Computed values

* InAl3P3As (Pmm2): DFT-r2SCAN unit-cell parameter a 3.980 angstrom, lattice constant b 3.981 angstrom, c 11.27 angstrom, ρ_calc 3.381 g/cm3, average nearest-neighbor distance ⟨d_NN⟩ 2.413 angstrom, distance from indium to the closest atom in its first coordination shell 2.531 angstrom
* Ga3AlP3As (Amm2): DFT-HSE06 unit-cell parameter a 3.904 angstrom, lattice constant b 7.809 angstrom, c 11.04 angstrom, ρ_calc 3.986 g/cm3, average nearest-neighbor distance ⟨d_NN⟩ 2.377 angstrom
* Ni2B (I4/mcm), +1% biaxial strain in the (001) plane: DFT-r2SCAN unit-cell parameter a 4.977 angstrom, c 4.176 angstrom, ρ_calc 8.234 g/cm3, average nearest-neighbor distance ⟨d_NN⟩ 2.113 angstrom, distance from boron to the closest atom in its first coordination shell 2.088 angstrom, longest B–X distance (X = first-shell neighbor) 2.125 angstrom [observed: unstrained Ni2B (C16, I4/mcm): a = 4.991, c = 4.247 Å; unstrained Ni2B (I4/mcm): density 7.9 g/cm³ (298 K)]
* LiTcCl6 (C2/m): rVV10 unit-cell parameter a 6.100 angstrom, lattice constant b 10.33 angstrom, c 6.038 angstrom, ρ_calc 2.962 g/cm3, average nearest-neighbor distance ⟨d_NN⟩ 2.351 angstrom, angle β between the conventional lattice vectors a and c 110.7 deg
* Na2Al2S3Te (C2): DFT-r2SCAN unit-cell parameter a 11.18 angstrom, lattice constant b 6.353 angstrom, c 6.616 angstrom, ρ_calc 2.695 g/cm3, average nearest-neighbor distance ⟨d_NN⟩ 2.429 angstrom, angle β between the conventional lattice vectors a and c 121.9 deg
* TaNb2Mo5 (I4/mmm), ε_biax = -0.5% in the (001) plane: DFT-r2SCAN unit-cell parameter a 4.505 angstrom, c 12.86 angstrom, ρ_calc 10.78 g/cm3, average nearest-neighbor distance ⟨d_NN⟩ 2.760 angstrom, distance from tantalum to the closest atom in its first coordination shell 2.757 angstrom, longest Ta–X distance (X = first-shell neighbor) 2.757 angstrom
* Hf3Rh2Cu (P4/mmm): DFT-r2SCAN unit-cell parameter a 3.264 angstrom, c 9.598 angstrom, ρ_calc 13.07 g/cm3, average nearest-neighbor distance ⟨d_NN⟩ 2.805 angstrom, Hf–neighbour distance averaged over the 8 closest atoms 2.808 angstrom
* NaCeS2 (R-3m): DFT-PBEsol unit-cell parameter a 4.078 angstrom, c 19.71 angstrom, ρ_calc 3.989 g/cm3, average nearest-neighbor distance ⟨d_NN⟩ 2.840 angstrom, Na–neighbour distance averaged over the 6 closest atoms 2.935 angstrom
* CaTiF6 (calcium hexafluorotitanate) (Fm-3m): DFT-r2SCAN unit-cell parameter a 8.241 angstrom, ρ_calc 2.396 g/cm3, average nearest-neighbor distance ⟨d_NN⟩ 1.918 angstrom
* CdZn3Hg2S5Se (Cm): DFT-HSE06 unit-cell parameter a 17.72 angstrom, lattice constant b 4.011 angstrom, c 8.047 angstrom, ρ_calc 5.660 g/cm3, average nearest-neighbor distance ⟨d_NN⟩ 2.434 angstrom, angle β between the conventional lattice vectors a and c 103.2 deg
* SrMgZnGa2 (I-4m2): DFT-r2SCAN unit-cell parameter a 4.399 angstrom, c 11.32 angstrom, ρ_calc 4.804 g/cm3, average nearest-neighbor distance ⟨d_NN⟩ 2.765 angstrom, distance from magnesium to the closest atom in its first coordination shell 2.697 angstrom, longest Mg–X distance (X = first-shell neighbor) 2.697 angstrom
* BaNi3 (R-3m): DFT-r2SCAN unit-cell parameter a 4.083 angstrom, ρ_calc 6.779 g/cm3, average nearest-neighbor distance ⟨d_NN⟩ 2.493 angstrom
* B3N2P (C222), at 6 GPa: DFT-r2SCAN unit-cell parameter a 3.935 angstrom, lattice constant b 11.76 angstrom, c 3.935 angstrom, ρ_calc 3.336 g/cm3, average nearest-neighbor distance ⟨d_NN⟩ 1.665 angstrom, distance from boron to the closest atom in its first coordination shell 1.619 angstrom
* TaNb4Mo (Cmmm), -1% uniaxial strain along [100]: DFT-r2SCAN unit-cell parameter a 3.232 angstrom, lattice constant b 13.99 angstrom, c 4.642 angstrom, ρ_calc 10.26 g/cm3, average nearest-neighbor distance ⟨d_NN⟩ 2.793 angstrom, distance from niobium to the closest atom in its first coordination shell 2.768 angstrom
* Si3C (P-4m2): DFT-PBEsol unit-cell parameter a 3.409 angstrom, c 5.008 angstrom, ρ_calc 2.747 g/cm3, average nearest-neighbor distance ⟨d_NN⟩ 2.050 angstrom, distance from silicon to the closest atom in its first coordination shell 1.976 angstrom, longest Si–X distance (X = first-shell neighbor) 2.274 angstrom
* BaIr2BAs (I4mm): DFT-r2SCAN unit-cell parameter a 3.994 angstrom, c 12.17 angstrom, ρ_calc 10.39 g/cm3, average nearest-neighbor distance ⟨d_NN⟩ 2.437 angstrom
* AgAlS2 (silver aluminum sulfide) (P3m1), ε_biax = -2.4% in the (11-20) plane: DFT-HSE06 unit-cell parameter a 3.473 angstrom, c 6.689 angstrom, ρ_calc 4.627 g/cm3, average nearest-neighbor distance ⟨d_NN⟩ 2.363 angstrom, distance from aluminum to the closest atom in its first coordination shell 2.336 angstrom, longest Al–X distance (X = first-shell neighbor) 2.478 angstrom [observed: unstrained AgAlS2 (chalcopyrite, I-42d): density 3.94 g/cm³; unstrained AgAlS2 (P3m1): a = 3.5, c = 6.84 Å (diffraction)]
* CaZrPbO5 (P-1), +1.2% uniaxial strain along [100]: DFT-r2SCAN unit-cell parameter a 5.591 angstrom, lattice constant b 6.327 angstrom, c 7.593 angstrom, ρ_calc 6.109 g/cm3, average nearest-neighbor distance ⟨d_NN⟩ 2.115 angstrom, distance from lead to the closest atom in its first coordination shell 2.078 angstrom
* SnSi2 (I41/amd), -1.5% biaxial strain in the (001) plane: DFT-r2SCAN unit-cell parameter a 4.039 angstrom, c 17.75 angstrom, ρ_calc 4.011 g/cm3, average nearest-neighbor distance ⟨d_NN⟩ 2.448 angstrom, distance from silicon to the closest atom in its first coordination shell 2.390 angstrom, longest Si–X distance (X = first-shell neighbor) 2.564 angstrom
* MgZn3S4 (Amm2): DFT-r2SCAN unit-cell parameter a 3.856 angstrom, lattice constant b 7.719 angstrom, c 10.93 angstrom, ρ_calc 3.561 g/cm3, average nearest-neighbor distance ⟨d_NN⟩ 2.347 angstrom
* CuAgZnSiSTe3 (P1), ε_biax = +1.6% in the (001) plane: DFT-HSE06 unit-cell parameter a 5.961 angstrom, lattice constant b 6.004 angstrom, c 7.178 angstrom, ρ_calc 5.354 g/cm3, average nearest-neighbor distance ⟨d_NN⟩ 2.415 angstrom, distance from silver to the closest atom in its first coordination shell 2.539 angstrom
* SrBi2O6 (P-31m), at 9 GPa: DFT-r2SCAN unit-cell parameter a 5.505 angstrom, c 4.978 angstrom, ρ_calc 7.644 g/cm3, average nearest-neighbor distance ⟨d_NN⟩ 2.125 angstrom, distance from oxygen to the closest atom in its first coordination shell 2.085 angstrom, longest O–X distance (X = first-shell neighbor) 2.085 angstrom [observed: SrBi2O6 (P-31m) at ambient pressure: a = 5.541, c = 5.34 Å (diffraction)]
* B7NP6 (I-4m2): DFT-HSE06 unit-cell parameter a 3.117 angstrom, c 30.76 angstrom, ρ_calc 3.061 g/cm3, average nearest-neighbor distance ⟨d_NN⟩ 1.896 angstrom, distance from phosphorus to the closest atom in its first coordination shell 1.928 angstrom, longest P–X distance (X = first-shell neighbor) 1.936 angstrom
* TeO3 (tellurium trioxide) (R-3c), ε_biax = -1.5% in the (11-20) plane: DFT-r2SCAN unit-cell parameter a 4.895 angstrom, c 12.88 angstrom, ρ_calc 6.480 g/cm3, average nearest-neighbor distance ⟨d_NN⟩ 1.906 angstrom, distance from oxygen to the closest atom in its first coordination shell 1.902 angstrom, longest O–X distance (X = first-shell neighbor) 1.915 angstrom [observed: unstrained TeO3 (R-3c): a = 4.908, c = 13.061 Å (diffraction), density 5.07 g/cm³]
* CsAgF6 (R-3m), at 1.5 GPa: DFT-r2SCAN unit-cell parameter a 7.793 angstrom, c 7.721 angstrom, ρ_calc 4.352 g/cm3, average nearest-neighbor distance ⟨d_NN⟩ 2.024 angstrom, mean Cs-site bond distance (CN = 12) 3.061 angstrom
* Zr3Au3Cu2 (P-62m): DFT-PBEsol unit-cell parameter a 6.858 angstrom, c 3.447 angstrom, ρ_calc 11.73 g/cm3, average nearest-neighbor distance ⟨d_NN⟩ 2.660 angstrom
* CdLa3O (Pm-3m): DFT-r2SCAN unit-cell parameter a 5.084 angstrom, ρ_calc 6.890 g/cm3, average nearest-neighbor distance ⟨d_NN⟩ 2.752 angstrom, distance from lanthanum to the closest atom in its first coordination shell 2.542 angstrom, longest La–X distance (X = first-shell neighbor) 2.542 angstrom
* NiSnO3 (nickel stannate) (R-3), -2.25% uniaxial deformation along [11-20]: DFT-HSE06 unit-cell parameter a 5.252 angstrom, c 14.07 angstrom, ρ_calc 6.793 g/cm3, average nearest-neighbor distance ⟨d_NN⟩ 2.020 angstrom, distance from nickel to the closest atom in its first coordination shell 2.036 angstrom, longest Ni–X distance (X = first-shell neighbor) 2.160 angstrom
* Au2BrI (P42cm): r²SCAN+D3(BJ) unit-cell parameter a 4.241 angstrom, c 13.29 angstrom, ρ_calc 8.346 g/cm3, average nearest-neighbor distance ⟨d_NN⟩ 2.524 angstrom
* In2Ga2STe3 (P3m1), ε_biax = +3% in the (0001) plane: r²SCAN+D3(BJ) unit-cell parameter a 4.207 angstrom, c 16.67 angstrom, ρ_calc 5.094 g/cm3, average nearest-neighbor distance ⟨d_NN⟩ 2.639 angstrom, distance from gallium to the closest atom in its first coordination shell 2.435 angstrom, longest Ga–X distance (X = first-shell neighbor) 2.707 angstrom
* Hf3TiP4 (P3m1), at 2.5 GPa: DFT-r2SCAN unit-cell parameter a 3.607 angstrom, c 12.13 angstrom, ρ_calc 8.593 g/cm3, average nearest-neighbor distance ⟨d_NN⟩ 2.536 angstrom, distance from titanium to the closest atom in its first coordination shell 2.440 angstrom, longest Ti–X distance (X = first-shell neighbor) 2.588 angstrom
* Ga4AlN5 (I-4): DFT-r2SCAN unit-cell parameter a 7.070 angstrom, c 4.472 angstrom, ρ_calc 5.585 g/cm3, average nearest-neighbor distance ⟨d_NN⟩ 1.916 angstrom, N–neighbour distance averaged over the 4 closest atoms 1.937 angstrom